V4SiTe4S4 [F-43m] was studied in HSE06, where its theoretical minimum direct band gap equals 0.89 eV.

Within r2SCAN, YSi3 [Cmcm] is found to have a single-crystal elastic constant C44 of 66.9 GPa, a single-crystal elastic constant C55 of 82.9 GPa and a single-crystal elastic constant C66 of 65.6 GPa.

Within r2SCAN, L12 Ir$_{3}$Ta [Pm$\bar{3}$m, no. 221] is found to have a single-crystal elastic constant C11 of 585 GPa, a single-crystal elastic constant C12 of 235 GPa and a single-crystal elastic constant C44 of 276 GPa.

Within r2SCAN, tetragonal BiSc$_{2}$ [I4/mmm, no. 139] is found to have a G of 26.4 GPa, a Young's modulus of 69.7 GPa, a Poisson's ratio of 0.32, a volumetric mass density of 6.66 g/cc, a B of 63.8 GPa and a universal anisotropy index A^U of 0.73.

Within r2SCAN, HfAlB4 [P6/mmm] is found to have a Hf 5d PDOS at E$_{F}$ (states/eV/Hf atom) of 0.61, an Al 3p PDOS at E$_{F}$ (states/eV/Al atom) of 0.037 and a B 2p PDOS at E$_{F}$ (states/eV/B atom) of 0.10.

hexagonal Mn$_{2}$Er [P6$_{3}$/mmc, no. 194] was studied in r2SCAN, where its volume per atom equals 19 Å³/atom. Experimentally, Mn2Er (P63/mmc) has a volume of 17.35 Å³/atom (diffraction).

cubic ZrInBa$_{2}$O$_{6}$ [Fm$\bar{3}$m, no. 225] was studied in r2SCAN, where its spectral position of the reflectivity minimum equals 730 nm and its reflectivity at the bottom of the spectral dip equals 0.0 %.

Within r2SCAN+rVV10, rhombohedral ordered SnTe$_{0.75}$S$_{0.25}$ [R$\bar{3}$m, no. 166] is found to have a N(E$_{F}$) of 0.005 per eV per atom.

Within r2SCAN+SOC, Mg2IBr3 [P-3m1] is found to have an energy separation of the spin-split valence bands of 0.00 meV, a VB spin-splitting coefficient α of 0.00 eV Å, a conduction-band spin splitting of 0.00 meV and a conduction-band spin-splitting constant α of 0.00 eV Å.

Within r2SCAN, BaTi6O13 [P-1] is found to have a m* of holes at 26° from the a-axis of 2.3 mₑ, an effective hole mass along a direction tilted 42° from the normal to the a–b plane of 5.7 mₑ and an effective hole mass at 36 degrees from the direction perpendicular to the a–c plane of 8.2 mₑ.

Pd5Ag2Te [I4mm] was studied in r2SCAN, where its density of states at the Fermi level with spin-orbit coupling equals 0.38 per eV per atom.

Within r2SCAN+rVV10, orthorhombic CsAlCl$_{4}$ (caesium tetrachloroaluminate) [Pnma, no. 62] is found to have a single-crystal elastic constant C11 of 20.7 GPa, a single-crystal elastic constant C12 of 11.8 GPa, a single-crystal elastic constant C13 of 9.2 GPa, a single-crystal elastic constant C22 of 23.6 GPa, a single-crystal elastic constant C23 of 7.4 GPa and a single-crystal elastic constant C33 of 20.7 GPa.